Compound; Symmetry; Functional; Remark; Result; measured
Cr2O3(AsO4); P21, #4; derived from the filling of voids (a learned potential's choice of filling); -; theoretical specific capacity for lithium insertion 90 mAh/g; -
Zr2AgIn; P4/mmm, #123; r2SCAN meta-GGA; -; "ρ 8.08 g/cm^3; E_hull (compound itself excluded from the hull) 54 meV/atom; cohesive energy 4.39 eV per atom; D(E_F) 0.78 per eV per atom"; -
LiMn2F6; P42nm, #102; r2SCAN+U; -; "ρ 3.60 g/cm^3; E_hull (compound itself excluded from the hull) 18 meV/atom"; -
CaNiO2; R-3m, #166; r2SCAN+U; -; cell volume per atom 11 A^3/atom; -
Gd3Au4Bi4; P-43m, #215; r2SCAN meta-GGA; -; magnetization M 0.0 μB per atom; -
IrSn4; P3121; DFT (PBE); -; magnetization M 0.0 μB per atom; -
SmRhO3; Pnma; DFT (PBE); -; cell volume per atom 12 A^3/atom; volume = 11.81 Å³/atom (294 K, diffraction)
LiNdS2; R-3m, #166; r2SCAN meta-GGA; 4f moments left out; magnetization M 0.0 μB per atom; -
RbCr5Te2Se6; C2/m, #12; r2SCAN fit to orders, Monte Carlo; -; T_C (energy-mapping method) 196 K; -
hexagonal palladium silicide; -; r2SCAN meta-GGA; -; "ρ 9.45 g/cm^3; E_hull (compound itself excluded from the hull) -102 meV/atom; cohesive energy 4.97 eV per atom; D(E_F) 0.19 per eV per atom"; density = 9.589 g/cm³ (Fe2P type, X-ray density)
AuTeBr7; P-1, #2; r2SCAN+rVV10; -; "ρ 5.05 g/cm^3; E_hull (compound itself excluded from the hull) 20 meV/atom; cohesive energy 2.13 eV per atom"; -
KLi2P; Pmmn, #59; LAK; -; "ρ 1.64 g/cm^3; E_hull (compound itself excluded from the hull) -24 meV/atom"; -
ReCoIr4; Amm2; r2SCAN meta-GGA; -; magnetization M 0.0 μB per atom; -
Li3V3O8; R-3m, #166; r2SCAN+U; -; "ρ 3.65 g/cm^3; E_hull (compound itself excluded from the hull) 110 meV/atom; D(E_F) 0.25 per eV per atom"; -
CaMgSn; F-43m; r2SCAN meta-GGA; -; enthalpy of formation -0.6 eV per atom; -
SrCoO2F; Pmmm, #47; r2SCAN+U; -; "ρ 5.52 g/cm^3; D(E_F) 0.20 per eV per atom"; -